{"compound": "GdFeO3 (gadolinium orthoferrite)", "space_group": "Pnma", "method": "rVV10", "heat of formation [eV atom⁻¹]": -2.59, "lab value": "formation enthalpy = -1360 kJ/mol (298.15 K, solid-state electrochemical cells and DSC)"}
{"compound": "LiNO3 (lithium nitrate)", "space_group": "R-3c", "method": "r2SCAN+D3", "calculated energy band gap [eV]": 3.68}
{"compound": "YbAs (ytterbium arsenide)", "space_group": "Fm-3m", "method": "r2SCAN-L", "magnetic moment per atom [μB per atom]": 0.00}
{"compound": "full-Heusler Co2TiSi", "system": "using the r²SCAN-relaxed structure", "method": "RPA", "cohesive energy [eV atom⁻¹]": 4.92}
{"compound": "O3-LiVO2", "method": "revPBE", "local spin moment on V [μ_B]": 1.30}
{"compound": "HoMnO3 (holmium manganite)", "space_group": "P6_3cm", "method": "PBE+D3", "bulk modulus [GPa]": 162}
{"compound": "rocksalt europium(II) oxide", "method": "rVV10", "elastic stiffness constant C33 [GPa]": 218, "elastic stiffness constant C44 [GPa]": 54.5, "elastic stiffness constant C66 [GPa]": 54.5, "lab value": "C44 = 54 GPa (ultrasonic velocity)"}
{"compound": "SbF3 (antimony(III) fluoride)", "space_group": "Ama2", "method": "HSEsol", "V/N [Å3/atom]": 16.4, "lab value": "volume = 16.76 Å³/atom (diffraction)"}
{"compound": "NaCl-type potassium bromide", "method": "B3LYP", "isotropic modulus of rigidity [GPa]": 7.75, "aggregate Young's modulus [GPa]": 19.5, "isotropic transverse contraction ratio": 0.257, "elastic stiffness constant C11 [GPa]": 29.7, "elastic stiffness constant C12 [GPa]": 5.2, "elastic stiffness constant C13 [GPa]": 5.2, "lab value": "shear modulus = 7.2 GPa (rocksalt), Young's modulus = 27 GPa, Poisson's ratio = 0.276 (rock salt, single crystal, 300 K, Hill average of single-crystal constants, ultrasonic pulse), C11 = 35 GPa (single crystal, 298 K, adiabatic), C12 = 5.8 GPa (cubic, single crystal, 298 K)"}
{"compound": "Ti2InC MAX phase", "method": "PBEsol", "a-axis lattice constant [angstrom]": 3.108, "unit-cell parameter c [angstrom]": 14.034, "lab value": "a = 3.13, c = 14.06 Å (MAX phase)"}
{"compound": "L12 Mn3Ir", "method": "revPBE", "heat of formation [eV atom⁻¹]": -0.21}
{"compound": "trippkeite (copper(II) metaarsenite)", "method": "revPBE", "remark": "it relaxed far from the starting structure; the highest of several in any direction", "zone-center LO phonon frequency [1/cm]": 725}
{"compound": "pyrophanite (MnTiO3)", "space_group": "R-3", "method": "r2SCAN", "heat of formation [eV atom⁻¹]": -2.84, "lab value": "formation enthalpy = -1358.6 kJ/mol, or -2.8162 eV/atom (pyrophanite, 298.15 K)"}
{"compound": "cubic scandia", "space_group": "Ia-3", "method": "optB86b-vdW", "isotropic modulus of rigidity [GPa]": 81.8, "aggregate Young's modulus [GPa]": 212, "isotropic transverse contraction ratio": 0.299, "elastic stiffness constant C11 [GPa]": 274, "elastic stiffness constant C12 [GPa]": 126, "elastic stiffness constant C13 [GPa]": 126, "lab value": "shear modulus = 90.5 GPa (on a polycrystal), Young's modulus = 225 GPa (ceramic), Poisson's ratio = 0.288 (polycrystal, 99.8% dense, ultrasonic pulse-echo)"}
{"compound": "cubic BZO", "method": "HSE06", "highest vibrational frequency at Γ including longitudinal-transverse optical splitting [1/cm]": 696}
{"compound": "CoPt3", "space_group": "Pm-3m", "method": "revTPSS", "V/N [Å3/atom]": 14.2, "lab value": "volume = 14.06 Å³/atom (diffraction)"}
{"compound": "magnesite (magnesium carbonate)", "space_group": "R-3c", "method": "rVV10", "V/N [Å3/atom]": 9.5, "lab value": "volume = 9.30 Å³/atom (diffraction)"}
{"compound": "ZrGeO4", "space_group": "I41/a", "method": "rev-vdW-DF2", "isotropic modulus of rigidity [GPa]": 90.6, "aggregate Young's modulus [GPa]": 238, "isotropic transverse contraction ratio": 0.315, "elastic stiffness constant C11 [GPa]": 394, "elastic stiffness constant C12 [GPa]": 168, "elastic stiffness constant C13 [GPa]": 131}
{"compound": "Ag2WO4 (silver(I) tungstate)", "space_group": "Pnn2", "method": "B3LYP", "remark": "the highest polar mode's", "long-wavelength transverse optical (TO) phonon frequency [1/cm]": 893}
{"compound": "RbTiO(PO4)", "space_group": "Pna21", "method": "revTPSS", "isotropic modulus of rigidity [GPa]": 52.4, "aggregate Young's modulus [GPa]": 130, "isotropic transverse contraction ratio": 0.239, "elastic stiffness constant C11 [GPa]": 154, "elastic stiffness constant C12 [GPa]": 40.1, "elastic stiffness constant C13 [GPa]": 45.9}
{"compound": "V5Ge3", "space_group": "I4/mcm", "method": "SCAN", "remark": "in its own antiferromagnetic order", "magnetic moment per atom [μB per atom]": 0.00}
{"compound": "Na3VB6O13", "space_group": "P2_12_12_1", "system": "using the r²SCAN-relaxed structure", "method": "TASK", "calculated direct gap Eg^dir [eV]": 4.27}
{"compound": "o-terbium manganite", "method": "B3LYP", "high-frequency dielectric constant ε∞": 4.87, "lab value": "electronic permittivity = 5.37 (orthorhombic distorted perovskite, single crystal, along b, infrared reflectivity)"}
{"compound": "rhombohedral cesium germanium trichloride", "method": "r2SCAN+rVV10", "heat of formation [eV atom⁻¹]": -1.60}
{"compound": "tetragonal BaTiO3", "space_group": "P4mm", "method": "HSE06+D3", "bulk modulus [GPa]": 148, "lab value": "bulk modulus = 124.6 GPa (tetragonal perovskite, 290 K, high-pressure neutron powder diffraction)"}
{"compound": "CsYCdSe3", "space_group": "Cmcm", "method": "HSEsol", "heat of formation [eV atom⁻¹]": -1.57}
{"compound": "Ni2P", "space_group": "P-62m", "method": "r2SCAN", "V/N [Å3/atom]": 10.9, "lab value": "volume = 11.17 Å³/atom (diffraction)"}
{"compound": "galena (lead(II) sulfide)", "method": "PBE+D3", "a-axis lattice constant [angstrom]": 5.933, "lab value": "a = 5.92 Å (galena)"}
{"compound": "Ti3O5(OH)2 (trititanic acid)", "space_group": "C2/m", "system": "using the r2SCAN-rVV10 relaxed structure", "method": "HSE06 with spin-orbit coupling", "calculated energy band gap [eV]": 4.78, "lab value": "Ti3O5(OH)2 (layered trititanate, C2/m): band gap = 3.65 eV (nanostructure, UV-vis diffuse reflectance)"}
{"compound": "Ti3AlC2 (titanium aluminum carbide 312)", "space_group": "P6_3/mmc", "method": "BEEF-vdW", "remark": "the same as without the splitting, since it is a metal in BEEF-vdW", "highest vibrational frequency at Γ including longitudinal-transverse optical splitting [1/cm]": 654}
{"compound": "Heusler Ni2MnSn", "space_group": "Fm-3m", "method": "r2SCAN", "magnetic moment per atom [μB per atom]": 1.10, "lab value": "saturation moment per atom = 1.02 μB"}
{"compound": "NaBa4Sb3O12", "space_group": "Im-3m", "method": "B3LYP", "static εr": 33.7, "lab value": "static permittivity = 14.8 (cubic, at 1 MHz)"}